Calculated properties

1. baddeleyite-type hafnia: DFT-PBE calculated band gap 4.1 eV [lab value: band gap = 5.7 eV (monoclinic)]
2. tetragonal MgGeO₃ (magnesium metagermanate) in I4/mcm, tetragonal, at 7.5 GPa: DFT (LDA) calculated band gap 2.4 eV [lab value: MgGeO3 (Pbca) at ambient pressure: optical gap = 5.68 eV (polycrystal, 295 K, diffuse reflectance)]